Computed values

DFT (PBEsol) gives CaCu5-type Co5La (+0.5% [1-100] uniaxial strain) a density of states N(E) averaged over approximately EF ± 0.2 eV of 1.577 states/eV per atom, a DOS spin polarization near EF of -79.35 %, a largest on-site spin moment of 1.489 μ_B, an E_strain of 0.098 meV per atom and a longitudinal stress in uniaxial tension (+) or compression (−) of 0.467 GPa. When unstrained Co5La (P6/mmm) is measured, the ordered moment is 1.76 μB (for Co, 293 K, time-of-flight neutron powder diffraction).

DFT (PBEsol) gives Co3Ni2Ru (space group Pmmm) a density of states N(E) averaged over approximately EF ± 0.2 eV of 1.256 states/eV per atom, a DOS spin polarization near EF of -34.11 % and a largest on-site spin moment of 1.754 μ_B.

SCC-DFTB (tight binding) predicts that Ag (space group Fm-3m) (-2% uniaxial strain along [001]) has a density of states N(E) averaged over approximately EF ± 0.2 eV of 0.337 states/eV per atom, an average vF of 11.68 10⁵ m/s, an E_strain of 0.452 meV per atom and a longitudinal stress in uniaxial tension (+) or compression (−) of -0.410 GPa.

DFT (PBEsol) predicts that AsPd2SbSr (space group I4mm) has a density of states N(E) averaged over approximately EF ± 0.2 eV of 0.384 states/eV per atom.

DFT (r2SCAN) gives CLi6Te (space group P-6m2) a density of states N(E) averaged over approximately EF ± 0.2 eV of 0.083 states/eV per atom.

DFT (PBE) predicts that purple plague (Al2Au) (space group Fm-3m) has a density of states N(E) averaged over approximately EF ± 0.2 eV of 0.310 states/eV per atom and an average vF of 10.95 10⁵ m/s.

DFT (PBE) gives Ag2TaW (space group Imm2) (at 12 gigapascals) (remark: doubtful: the cells may differ in a second way, such as a distortion that only some of them made, so their differences needn't come from the stated change) a density of states N(E) averaged over approximately EF ± 0.2 eV of 0.788 states/eV per atom and an average vF of 3.641 10⁵ m/s.

MS2 predicts that Co2PdSi6 (space group P-3m1) has a density of states N(E) averaged over approximately EF ± 0.2 eV of 0.248 states/eV per atom.

DFT (PBE) predicts that NbTi5 (space group Pmm2) (-1% biaxial strain parallel to (001)) has a density of states N(E) averaged over approximately EF ± 0.2 eV of 1.203 states/eV per atom, an E_strain of 2.302 meV per atom and an avg. in-plane stress (+ = tension) of -2.252 GPa.

DFT (PBEsol) predicts that MgPb3 (space group Pm-3m) (remark: doubtful) has a density of states N(E) averaged over approximately EF ± 0.2 eV of 0.431 states/eV per atom and an average vF of 7.027 10⁵ m/s.

DFT (PBEsol) predicts that CuFPSn (space group P4/mmm) (applied [001]–[100] shear of +3%) has a density of states N(E) averaged over approximately EF ± 0.2 eV of 0.140 states/eV per atom, an E_strain of 0.967 meV per atom and a shearing stress (τ) of 0.605 GPa.

rev-vdW-DF2 predicts that CuO4Sn3 (space group P4mm) (+1% biaxial strain parallel to (001)) has a density of states N(E) averaged over approximately EF ± 0.2 eV of 0.232 states/eV per atom, an E_strain of 1.872 meV per atom and an avg. in-plane stress (+ = tension) of 1.830 GPa.

rev-vdW-DF2 gives Nb2Mo2CAs3 (space group P3m1) a density of states N(E) averaged over approximately EF ± 0.2 eV of 0.435 states/eV per atom.

rSCAN predicts that C3Ge2Si4Sn (space group P3m1) has a density of states N(E) averaged over approximately EF ± 0.2 eV of 0.210 states/eV per atom.

DFT (PBEsol) predicts that Ag2Ta (space group I4/mmm) (at 9 gigapascals) has a density of states N(E) averaged over approximately EF ± 0.2 eV of 0.629 states/eV per atom and an average vF of 6.355 10⁵ m/s.

DFT (PBE) predicts that Ca2Hg3Si (space group R-3m) has a density of states N(E) averaged over approximately EF ± 0.2 eV of 0.509 states/eV per atom.

DFT (LDA) gives β-tin-type InSb (space group I-4m2) (-0.5% biaxial strain in the (001) plane) a density of states N(E) averaged over approximately EF ± 0.2 eV of 0.415 states/eV per atom and an average vF of 11.67 10⁵ m/s.

GFN1-xTB (tight binding) predicts that C4GeSi3 (space group Pmm2) has a density of states N(E) averaged over approximately EF ± 0.2 eV of 0.219 states/eV per atom.

rSCAN predicts that a sheet of Nb2ReS6 has a density of states N(E) averaged over approximately EF ± 0.2 eV of 0.353 states/eV per atom.

DFT (PBE) predicts that C5Ta2V2W (space group R-3m) has a density of states N(E) averaged over approximately EF ± 0.2 eV of 0.517 states/eV per atom.

DFT (PBEsol) predicts that Fe5CoNi4 (space group P2/m) (+1% biaxial strain in the (001) plane) has a density of states N(E) averaged over approximately EF ± 0.2 eV of 0.790 states/eV per atom, a DOS spin polarization near EF of -36.38 %, a largest on-site spin moment of 2.554 μ_B, an E_strain of 3.018 meV per atom and an avg. in-plane stress (+ = tension) of 4.203 GPa.

DFT (LDA) predicts that Mo2Si4TiZr (space group Pmm2) (+1% [001] uniaxial strain) has a density of states N(E) averaged over approximately EF ± 0.2 eV of 0.630 states/eV per atom.

WC gives Al4Co (space group I4/m) a density of states N(E) averaged over approximately EF ± 0.2 eV of 0.465 states/eV per atom.

vdW-DF-cx predicts that MoZr4N5 (space group C2/m) (on the lattice of HfZr4N5) has a density of states N(E) averaged over approximately EF ± 0.2 eV of 0.460 states/eV per atom.

DFT (PBE) predicts that MnFeCo3Ni3 (space group Pmmm) has a density of states N(E) averaged over approximately EF ± 0.2 eV of 1.128 states/eV per atom, a DOS spin polarization near EF of 9.85 % and a largest on-site spin moment of 2.661 μ_B.

DFT (LDA) predicts that Al2Ni (space group I4/mmm) (-0.5% biaxial strain parallel to (001)) has a density of states N(E) averaged over approximately EF ± 0.2 eV of 0.269 states/eV per atom and an average vF of 7.903 10⁵ m/s.

DFT (LDA) predicts that Br3Li2 (space group R-3c) (at 4 gigapascals) has a density of states N(E) averaged over approximately EF ± 0.2 eV of 0.913 states/eV per atom.

DFT (r2SCAN) gives A15 SnV3 (space group Pm-3n) a density of states N(E) averaged over approximately EF ± 0.2 eV of 1.268 states/eV per atom.

DFT (PBE) gives MgCNi3 (space group Pm-3m) a density of states N(E) averaged over approximately EF ± 0.2 eV of 0.882 states/eV per atom.

DFT (PBE) predicts that Zr2TiC3 (space group I4/mmm) has a density of states N(E) averaged over approximately EF ± 0.2 eV of 0.142 states/eV per atom, a free-carrier plasma energy averaged over all directions of 2.734 eV, a basal-plane Drude plasma energy ħω_p of 2.658 eV, a c-axis Drude plasma frequency of 2.879 eV, a ρ × λ (directional average) of 37.19 10⁻¹⁶ Ω m² and a resistivity–mean free path product in the basal plane of 38.41 10⁻¹⁶ Ω m².

DFT (r2SCAN) gives Co2GePd2Si5 (space group P4mm) a density of states N(E) averaged over approximately EF ± 0.2 eV of 0.469 states/eV per atom.

DFT (PBE) gives PtNi3Si4 (space group Pm) (-1.5% biaxial strain in the (100) plane) a density of states N(E) averaged over approximately EF ± 0.2 eV of 0.293 states/eV per atom, an E_strain of 5.479 meV per atom and an avg. in-plane stress (+ = tension) of -4.416 GPa.